Computed values

r²SCAN gives PtNiGe2 [P2_1/c] a volume of 15 Å³ per atom.

AM05 predicts that InN [F-43m] has a volume of 16 Å³ per atom. In experiments on InN (P63mc), the volume is 15.39 Å³/atom (diffraction).

PET-MAD-S 1.6 (machine-learned potential) gives InGaAsSb [Pmm2] (biaxial ε∥ = +3%, (001) plane) a volume of 29 Å³ per atom.

Tersoff (force field) gives Ge2Si [P3m1] (-0.75% uniaxial strain along [11-20]) a volume of 22 Å³ per atom.

PBE+D3(BJ) gives Ta3WS8 [Imm2] (biaxial ε∥ = +1.2%, (010) plane) a volume of 18 Å³ per atom.

CHGNet 0.3.0 (machine-learned potential) gives Ru2Cu3 [R-3m] (biaxial ε∥ = -0.5%, (0001) plane) a volume of 13 Å³ per atom.

CHGNet 0.3.0+D3(BJ) (machine-learned potential) predicts that Ba3Cd2As4 [C2/m] (biaxial ε∥ = -0.5%, (100) plane) has a volume of 29 Å³ per atom. Experimentally, unstrained Ba3Cd2As4 (C2/m) has a volume of 29.56 Å³/atom (296 K, diffraction).

PET-OMAD-S (machine-learned potential) predicts that Zr2Ti4NbN7 [R-3m] (+1% biaxial strain in the (0001) plane) has a volume of 10 Å³ per atom.